Simulation summary

We ran PBEsol, at 300 K with vibrations on beta-ZrSi in Cmcm and found that its PBEsol volume at room temperature including vibrational effects is 17.39 Å^3/atom. Experimentally, ZrSi (Cmcm) has a volume of 17.49 Å³/atom (diffraction).
We ran PBEsol, at 300 K with vibrations on SmRhP in I4_1md and found that its PBEsol volume at room temperature including vibrational effects is 18.86 Å^3/atom.
When Tm4IrHg3 in P4/mmm is calculated with PBEsol, at 300 K with vibrations, the PBEsol volume at room temperature including vibrational effects is 22.48 Å^3/atom.
We ran PBEsol, at 300 K with vibrations on LaMo2Si2B in P4/mmm and found that its PBEsol volume at room temperature including vibrational effects is 16.72 Å^3/atom.
We ran PBEsol, at 300 K with vibrations on Tl3Pb in Pm-3m and found that its PBEsol volume at room temperature including vibrational effects is 29.50 Å^3/atom.
When KW2O6 in P4/mmm is calculated with PBEsol, at 300 K with vibrations, the PBEsol volume at room temperature including vibrational effects is 12.84 Å^3/atom.
We ran PBEsol, at 300 K with vibrations on NaZr2TiN4 in Cmmm and found that its PBEsol volume at room temperature including vibrational effects is 11.33 Å^3/atom.
When ScZr in Pmmn is calculated with PBEsol, at 300 K with vibrations, the PBEsol volume at room temperature including vibrational effects is 23.04 Å^3/atom.
When Ca3Pd2Zn4Ga5 in Immm is calculated with PBEsol, at 300 K with vibrations, the PBEsol volume at room temperature including vibrational effects is 18.14 Å^3/atom.
We ran PBEsol, at 300 K with vibrations on LaTcSi3 in I4mm and found that its PBEsol volume at room temperature including vibrational effects is 18.36 Å^3/atom.
When PrInSn2 in P4/mmm is calculated with PBEsol, at 300 K with vibrations, the PBEsol volume at room temperature including vibrational effects is 26.32 Å^3/atom.
When LaMg4Cu in P-62m is calculated with PBEsol, at 300 K with vibrations, the PBEsol volume at room temperature including vibrational effects is 23.06 Å^3/atom.
We ran PBEsol, at 300 K with vibrations on Ba3Sr in P6_3/mmc and found that its PBEsol volume at room temperature including vibrational effects is 57.85 Å^3/atom.
When Li2AgBr3 in P-3m1 is calculated with PBEsol, at 300 K with vibrations, the PBEsol volume at room temperature including vibrational effects is 21.95 Å^3/atom.
We ran PBEsol, at 300 K with vibrations on LiGe in I4_1/a and found that its PBEsol volume at room temperature including vibrational effects is 17.22 Å^3/atom. When it is measured, the volume is 17.23 Å³/atom (293 K, diffraction).
We ran PBEsol, at 300 K with vibrations on rock-salt YbSe in Fm-3m and found that its PBEsol volume at room temperature including vibrational effects is 23.83 Å^3/atom. Measurements on it find a volume of 26.09 Å³/atom (diffraction).
We ran PBEsol, at 300 K with vibrations on Zr5ZnSn3 in P63/mcm and found that its PBEsol volume at room temperature including vibrational effects is 20.87 Å^3/atom.
When Yb3AuHg2Cd3 in P-62m is calculated with PBEsol, at 300 K with vibrations, the PBEsol volume at room temperature including vibrational effects is 23.76 Å^3/atom.
When Pr4As3 in I-43d is calculated with PBEsol, at 300 K with vibrations, the PBEsol volume at room temperature including vibrational effects is 26.19 Å^3/atom.
We ran PBEsol, at 300 K with vibrations on Ni2SnP in Pnma and found that its PBEsol volume at room temperature including vibrational effects is 14.44 Å^3/atom.
We ran PBEsol, at 300 K with vibrations on GdRh3B2 in P6/mmm and found that its PBEsol volume at room temperature including vibrational effects is 13.07 Å^3/atom. In experiments on GdRh3B2 (P6/mmm), the volume is 13.11 Å³/atom (diffraction).
We ran PBEsol, at 300 K with vibrations on Mo3Sb7 in Im-3m and found that its PBEsol volume at room temperature including vibrational effects is 21.88 Å^3/atom.
When RaZrO3 in Pm-3m is calculated with PBEsol, at 300 K with vibrations, the PBEsol volume at room temperature including vibrational effects is 15.15 Å^3/atom.
When YSiB in P-6m2 is calculated with PBEsol, at 300 K with vibrations, the PBEsol volume at room temperature including vibrational effects is 14.84 Å^3/atom.
We ran PBEsol, at 300 K with vibrations on Si8BAs in P1 and found that its PBEsol volume at room temperature including vibrational effects is 18.52 Å^3/atom.
We ran PBEsol, at 300 K with vibrations on DyInPb2 in P4/mmm and found that its PBEsol volume at room temperature including vibrational effects is 26.74 Å^3/atom.
When Nb2MoSi2 in P4/mbm is calculated with PBEsol, at 300 K with vibrations, the PBEsol volume at room temperature including vibrational effects is 15.21 Å^3/atom.
We ran PBEsol, at 300 K with vibrations on Ni3InAs in P-6m2 and found that its PBEsol volume at room temperature including vibrational effects is 14.06 Å^3/atom.
We ran PBEsol, at 300 K with vibrations on Ca3Au3SnAs2 in P-62m and found that its PBEsol volume at room temperature including vibrational effects is 21.68 Å^3/atom.
We ran PBEsol, at 300 K with vibrations on HoPd5Ge in P4/mmm and found that its PBEsol volume at room temperature including vibrational effects is 16.41 Å^3/atom.
We ran PBEsol, at 300 K with vibrations on MnZr6I12 in R-3 and found that its PBEsol volume at room temperature including vibrational effects is 33.42 Å^3/atom.
We ran PBEsol, at 300 K with vibrations on YRuB2 in Pnma and found that its PBEsol volume at room temperature including vibrational effects is 12.28 Å^3/atom.